Calculated properties

orthorhombic Ba2Au4ZnGaIn2 (space group C222) was studied in PET-MAD-S 1.6 (machine-learned potential), where its atomic volume equals 24.7 Å^3/atom.
tetragonal intermetallic Nb2Pd (space group P4/nmm) (pressure: 2 GPa) was studied in hybrid DFT (HSE06), where its atomic volume equals 16.7 Å^3/atom.
tetragonal aluminum antimonide (space group P4_2/mnm) was studied in SCAN+rVV10, where its atomic volume equals 30.7 Å^3/atom. In experiments on AlSb (F-43m), the volume is 28.86 Å³/atom (diffraction).
Within DFT (LDA), cubic magnesium cadmium oxide (MgCd3O4) (space group P-43m) is found to have an atomic volume of 14.6 Å^3/atom.
Within HSEsol, trigonal intermetallic Pt3Mg2Cu (space group P-3m1) is found to have an atomic volume of 14.8 Å^3/atom.
rhombohedral sodium iridium fluoride (NaIrF6) (space group R-3) was studied in BLYP, where its atomic volume equals 15.4 Å^3/atom.
Within N12, orthorhombic intermetallic Nb4AgPd (space group Cmmm) is found to have an atomic volume of 16.9 Å^3/atom.
cubic intermetallic Ca2AgCd (space group Fm-3m) was studied in SevenNet-0 (machine-learned potential), where its atomic volume equals 27.2 Å^3/atom.
Within SevenNet-l3i5 (machine-learned potential), CaS2 (space group Immm) is found to have an atomic volume of 23.4 Å^3/atom.
Within SCAN+rVV10, orthorhombic gallium aluminum telluride (GaAlTe3) (space group Cmc2_1) is found to have an atomic volume of 29.2 Å^3/atom.
ZrTiNb2Si2 (space group P4mm) was studied in hybrid DFT (HSE06), where its atomic volume equals 17.2 Å^3/atom.
trigonal WCrSi2C4 (space group P3m1) was studied in hybrid DFT (HSE06), where its atomic volume equals 11.2 Å^3/atom.
Within PET-MAD-S 1.6 (machine-learned potential), β-magnesium silicide (-2.4% axial strain in the [001] direction) is found to have an atomic volume of 20.8 Å^3/atom. When unstrained Mg2Si (Fm-3m) is measured, the volume is 21.34 Å³/atom (diffraction).
Within DFT (PBEsol), InSnSb (space group F-43m) is found to have an atomic volume of 30.0 Å^3/atom.
tetragonal strontium platinum germanide (SrPtGe3) (space group I4mm) (+2.4% axial strain in the [001] direction) was studied in DFT (PBEsol), where its atomic volume equals 20.4 Å^3/atom.
orthorhombic Sr2OIBr (space group Ima2) (-0.75% biaxial strain parallel to (100)) was studied in DFT (PBEsol), where its atomic volume equals 28.5 Å^3/atom.
tetragonal chromium tin germanide (CrSnGe) (space group I4mm) was studied in DFT (r2SCAN), where its atomic volume equals 16.2 Å^3/atom.
tetragonal indium aluminum phosphide (InAlP2) (space group P-4m2) (+3% biaxial strain parallel to (001)) was studied in AM05, where its atomic volume equals 23.4 Å^3/atom.
Within DFT (LDA), monoclinic BiSAt (space group P2_1/m) is found to have an atomic volume of 34.3 Å^3/atom.
rhombohedral sodium iridium selenide (NaIrSe2) (space group R-3m) was studied in HISS+SOC, where its atomic volume equals 20.4 Å^3/atom.
tetragonal magnesium cadmium zinc telluride (Mg2CdZnTe4) (space group P-4m2) (pressure: 1.5 GPa) was studied in DFT (PBEsol), where its atomic volume equals 31.1 Å^3/atom.
rhombohedral potassium scandium chloride (K3ScCl6) (space group R-3) was studied in DFT (PBEsol), where its atomic volume equals 29.8 Å^3/atom.
orthorhombic intermetallic Sc9Hf2Zr (space group Immm) (-1.5% axial strain in the [010] direction) was studied in DFT (r2SCAN), where its atomic volume equals 23.8 Å^3/atom.
ZrZn6 (space group Fm-3m) was studied in MS-PBEl, where its atomic volume equals 18.2 Å^3/atom.